{"compound": "In2Ge2S7", "space_group": "Fd-3m", "system": "at 2 GPa", "method": "SOGGA", "average volume per atom [Å^3/atom]": 19.5}
{"compound": "EuPtGe3", "space_group": "I4mm", "observed": "volume = 20.05 Å³/atom (293 K, diffraction)", "method": "PBEsol", "average volume per atom [Å^3/atom]": 19.6}
{"compound": "Co-Pd-Ru compound Co6PdRu", "space_group": "No. 25", "method": "PBEsol", "average volume per atom [Å^3/atom]": 11.4}
{"compound": "ordered SrSn0.75Si0.25", "space_group": "No. 25", "system": "uniaxial strain ∥ [001]: +1.5%", "method": "r2SCAN", "average volume per atom [Å^3/atom]": 33.5}
{"compound": "HfO2 (hafnium oxide)", "space_group": "No. 29", "observed": "HfO2 (P21/c): volume = 11.53 Å³/atom (diffraction)", "method": "PBEsol", "average volume per atom [Å^3/atom]": 11.0}
{"compound": "W-Pd-Au compound WPd6Au2", "space_group": "No. 12", "method": "HSE12s", "average volume per atom [Å^3/atom]": 15.3}
{"compound": "Pd-Mn-Ga compound Pd2MnGa", "space_group": "No. 225", "method": "MACE-MPA-0 (machine-learned potential)", "average volume per atom [Å^3/atom]": 15.0}
{"compound": "LaPd3Ge (lanthanum palladium germanide)", "space_group": "No. 74", "method": "PBEsol", "average volume per atom [Å^3/atom]": 19.4}
{"compound": "Mn-Pt-Co-Al compound MnPtCoAl", "space_group": "No. 216", "method": "HSE12s", "average volume per atom [Å^3/atom]": 14.2}
{"compound": "Ni-Al compound NiAl3", "space_group": "No. 194", "method": "TM", "average volume per atom [Å^3/atom]": 14.0}
{"compound": "BAl3P3As", "space_group": "No. 156", "method": "PBEsol+D3(BJ)", "average volume per atom [Å^3/atom]": 18.4}
{"compound": "BaNbSb2", "space_group": "R-3m", "method": "PET-OMAD-S (machine-learned potential)", "average volume per atom [Å^3/atom]": 28.8}